DFT results

SevenNet-0 (machine-learned potential) predicts that AuAg2In3 (space group Amm2) (remark: without LO-TO splitting) has a highest-frequency Γ mode without LO–TO splitting of 148 cm^-1.

PBE+D3(BJ) predicts that 1T-hafnium diselenide (space group P-3m1) (remark: without LO-TO splitting) has a highest-frequency Γ mode without LO–TO splitting of 220 cm^-1.

DFT-PBEsol gives wurtzite magnesium telluride (-2.4% (0001) biaxial strain) (remark: without LO-TO splitting) a highest-frequency Γ mode without LO–TO splitting of 275 cm^-1.

DFT-PBE gives cubic Ti3Sn intermetallic (space group Pm-3m) (remark: without LO-TO splitting) a highest-frequency Γ mode without LO–TO splitting of 237 cm^-1.

rev-vdW-DF2 gives rhombohedral MoSTe (space group R3m) (+1.2% (0001) biaxial strain) (remark: without LO-TO splitting) a highest-frequency Γ mode without LO–TO splitting of 394 cm^-1.

MACE-MPA-0 (machine-learned potential) predicts that Pb2TiRuO6 (space group P4/mmm) (remark: without LO-TO splitting) has a highest-frequency Γ mode without LO–TO splitting of 621 cm^-1.

EAM (force field) predicts that tetragonal Fe5Co2PtNi2 intermetallic (space group P4/mmm) (remark: doubtful: it relaxed to a cell whose proportions differ from the given one's by over 8%; without LO-TO splitting) has a highest-frequency Γ mode without LO–TO splitting of 282 cm^-1.

DFT (LDA) predicts that SiSn (space group Pmma) (remark: without LO-TO splitting) has a highest-frequency Γ mode without LO–TO splitting of 409 cm^-1.

PET-OMat-S (machine-learned potential) predicts that orthorhombic TaMo intermetallic (space group Cmmm) (remark: without LO-TO splitting) has a highest-frequency Γ mode without LO–TO splitting of 207 cm^-1.

SevenNet-l3i5 (machine-learned potential) gives rhombohedral Zr5Al2C3 (zirconium aluminum carbide) (space group R-3m) (remark: without LO-TO splitting) a highest-frequency Γ mode without LO–TO splitting of 594 cm^-1.

PBE+D3(BJ) predicts that Janus SnSSe (space group P3m1) ((0001)-plane biaxial strain: +1.5%, cell clamped out of plane) (remark: without LO-TO splitting) has a highest-frequency Γ mode without LO–TO splitting of 297 cm^-1.

MACE-MPA-0 (machine-learned potential) gives tetragonal LiCrF4 (lithium chromium fluoride) (space group I4_1/amd) (remark: without LO-TO splitting) a highest-frequency Γ mode without LO–TO splitting of 584 cm^-1.

When PtS2 (P-3m1) is measured, the highest zone-centre phonon is 343 cm⁻¹ (film, Raman). r²SCAN+rVV10 predicts that trigonal platinum disulfide (space group P-3m1) (+2% (0001) biaxial strain) (remark: doubtful: it relaxed to a cell whose proportions differ from the given one's by over 8%; without LO-TO splitting) has a highest-frequency Γ mode without LO–TO splitting of 334 cm^-1.

MACE-MPA-0 (machine-learned potential) predicts that monoclinic BaPbHf2O6 (barium lead hafnium oxide) (space group Pm) (remark: without LO-TO splitting) has a highest-frequency Γ mode without LO–TO splitting of 744 cm^-1.

PET-OMat-S (machine-learned potential) gives MgHg4Se5 (space group I-4m2) (remark: without LO-TO splitting) a highest-frequency Γ mode without LO–TO splitting of 271 cm^-1.

DFT-PBEsol predicts that a freestanding sheet of indium monoselenide (remark: without LO-TO splitting) has a highest-frequency Γ mode without LO–TO splitting of 226 cm^-1.